crystal	symmetry	functional	result	observed
gamma-CuTi	P4/nmm, tetragonal	DFT (PBE)	theoretical density 6.412 g/cm³; average nearest-neighbor distance 2.605 Å; cell length a 3.124 Å; unit-cell parameter c 5.915 Å; shortest Cu–X distance (X any atom) 2.568 Å	a = 3.12, c = 5.92 Å (B11); CuTi (amorphous): density 6.25 g/cm³
SnHfSr3O7	I4mm, tetragonal	DFT (PBEsol)	theoretical density 6.484 g/cm³; average nearest-neighbor distance 2.166 Å; cell length a 4.084 Å; unit-cell parameter c 20.64 Å; average nearest-neighbor distance at the 6-coordinate Sn site 2.042 Å	-
cubic sodium tetraselenophosphate	-	DFT (PBE)	theoretical density 3.429 g/cm³; average nearest-neighbor distance 2.534 Å; cell length a 7.385 Å; average nearest-neighbor distance at the 4-coordinate P site 2.244 Å	a = 7.309 Å (powder)
In2GaBN4	P3m1, trigonal	DFT (PBEsol)	theoretical density 6.329 g/cm³; average nearest-neighbor distance 1.847 Å; cell length a 3.222 Å; unit-cell parameter c 10.69 Å; average nearest-neighbor distance at the 4-coordinate In site 2.096 Å	-
Ni4SeTe3	P-6m2, hexagonal	DFT (PBE)	theoretical density 8.104 g/cm³; average nearest-neighbor distance 2.607 Å; cell length a 3.960 Å; unit-cell parameter c 10.51 Å; Ni-site bond distance averaged over the first neighbor shell 2.628 Å	-
NiCoNb2	Pmmm, orthorhombic	DFT (PBE)	theoretical density 8.889 g/cm³; average nearest-neighbor distance 2.690 Å; cell length a 2.774 Å; unit-cell parameter b 3.710 Å; unit-cell parameter c 5.508 Å; average nearest-neighbor distance at the 12-coordinate Nb site 2.718 Å	-
BiCuO2	R-3m, rhombohedral	DFT (PBE)	theoretical density 9.282 g/cm³; average nearest-neighbor distance 2.379 Å; cell length a 3.572 Å; unit-cell parameter c 14.79 Å; average nearest-neighbor distance at the 6-coordinate Cu site 2.355 Å	-
Ti2NaLaO6	P4/mmm, tetragonal	DFT (PBE)	theoretical density 4.925 g/cm³; average nearest-neighbor distance 2.098 Å; cell length a 3.892 Å; unit-cell parameter c 7.871 Å; average nearest-neighbor distance at the 12-coordinate Na site 2.827 Å	-